{"formula": "tetraindium triselenide", "sg": "Pnnm", "xc": "HSE06", "computed electronic band gap [eV]": 0.60, "measured": "band gap 0.64 eV (orthorhombic, direct)"}
{"formula": "Ca6Te2O13", "sg": "P1", "xc": "r2SCAN", "bulk modulus B [GPa]": 102}
{"formula": "H-type lanthanum disilicate", "xc": "HSE06", "magnetization M [Bohr magnetons per atom]": 0.00}
{"formula": "YAgPd6O8", "sg": "Pm-3", "xc": "r2SCAN", "computed electronic band gap [eV]": 0.00}
{"formula": "Pt2Nb11N10", "sg": "R3m", "xc": "r2SCAN", "E_form [eV/atom]": -1.19}
{"formula": "ScTiFe4", "sg": "F-43m", "xc": "r2SCAN", "maximum local moment m_max [μ_B]": 2.55, "magnetic polarization J [T]": 0.95, "spin polarization ratio at the Fermi energy (absolute value) [%]": 24}
{"formula": "KMgP", "sg": "P4/nmm", "case": "Li-on-Mg substitution (LiMg)", "xc": "the study of a defect (r2SCAN, against HSE06's band edges, with one trapped carrier's self-interaction removed)", "defect formation energy (DFE) with E_F at the center of the band gap, under defect-favoring growth conditions [eV]": -0.01}
{"formula": "Cd2ZnSe3", "sg": "Imm2", "xc": "the study of doping limits (r2SCAN, against HSE06's band edges)", "Fermi-level limit for hole doping, measured upward from the top of the valence band [eV]": -0.25, "CBM energy minus n-type Fermi-level pinning energy [eV]": -0.73}
{"formula": "GdZr6TaO16", "sg": "P1", "xc": "r2SCAN", "mean atomic volume [A^3/atom]": 11.8}
{"formula": "LiIr", "sg": "P-6m2", "xc": "r2SCAN", "shear modulus [GPa]": 67, "elastic modulus (E) [GPa]": 176}
{"formula": "Sr3SnNb8O24", "sg": "P-1", "xc": "r2SCAN", "bulk modulus B [GPa]": 107}
{"formula": "InAs3O9", "sg": "P2_1/c", "xc": "HSE06", "computed electronic band gap [eV]": 4.70}
{"formula": "beta-NaFeO2-type zinc germanium nitride", "xc": "r2SCAN", "mean atomic volume [A^3/atom]": 11.4, "measured": "volume 11.40 Å³/atom (diffraction)"}
{"formula": "Y2Zr6P9", "sg": "P-31m", "xc": "r2SCAN", "mean atomic volume [A^3/atom]": 20.7}
{"formula": "Ag2BiIClF3", "sg": "P-1", "case": "(010) face", "xc": "r2SCAN", "remark": "perhaps lowered by a distortion", "E_surf [J/m^2]": 0.19}
{"formula": "MnRh5Al2", "sg": "P4/mmm", "xc": "r2SCAN", "E_form [eV/atom]": -0.62}
{"formula": "zinc-blende GaN", "sg": "F-43m", "xc": "DD-RSH-CAM with spin-orbit coupling", "computed electronic band gap [eV]": 3.41, "measured": "band gap 3.28 eV"}
{"formula": "KB5C", "sg": "P4mm", "xc": "r2SCAN+rVV10", "mass per unit volume [g cm⁻³]": 2.51, "energy relative to competing phases [meV atom⁻¹]": -62, "energy of cohesion [eV/atom]": 5.94}
{"formula": "NaTi5O3", "sg": "P-3m1", "xc": "r2SCAN", "magnetization M [Bohr magnetons per atom]": 0.00}
{"formula": "Ba2ThTaO6", "sg": "I4/m", "xc": "r2SCAN", "mass per unit volume [g cm⁻³]": 8.09, "energy of cohesion [eV/atom]": 6.82, "total density of states (TDOS) at E_F [per eV per atom]": 0.34}
{"formula": "yttrium amide", "sg": "R-3", "xc": "HSE06", "computed direct gap E_g^dir [eV]": 4.81}
{"formula": "Sc2Al2Si11C11O6", "sg": "P3m1", "xc": "HSE06", "computed direct gap E_g^dir [eV]": 2.93}
{"formula": "Na2ZnSiSe4", "sg": "I-42m", "xc": "HSE06", "computed electronic band gap [eV]": 2.98}
{"formula": "Li3Ta8Ir8Al3Sn5", "sg": "Pmm2", "case": "(100) face", "xc": "PBEsol", "work function Φ [eV]": 4.19}
{"formula": "Ga2AlSe3", "sg": "P-3c1", "xc": "r2SCAN", "bulk modulus B [GPa]": 21}
{"formula": "GaGeO3", "sg": "P-31m", "xc": "HSE06", "computed electronic band gap [eV]": 3.93}
{"formula": "sodium tetratitanate", "sg": "P-3c1", "case": "face: (0 0 1)", "xc": "r2SCAN", "A({0001})/A_total from the Wulff construction [%]": 42}
{"formula": "Mo16N21", "sg": "P-62m", "xc": "r2SCAN", "bulk modulus B [GPa]": 331}
{"formula": "LaYSiPoO4", "sg": "Pbcm", "xc": "r2SCAN", "mass per unit volume [g cm⁻³]": 6.75, "energy relative to competing phases [meV atom⁻¹]": 63, "energy of cohesion [eV/atom]": 6.37}
{"formula": "KBa31Ti7VN32", "sg": "P1", "xc": "r2SCANh", "E_form [eV/atom]": -1.00}
{"formula": "CaMg2Cl6", "sg": "P-31m", "xc": "HSE06", "computed electronic band gap [eV]": 6.82}
{"formula": "CdPtO2(OH)2", "sg": "P21/c", "xc": "HSE06", "computed direct gap E_g^dir [eV]": 2.78}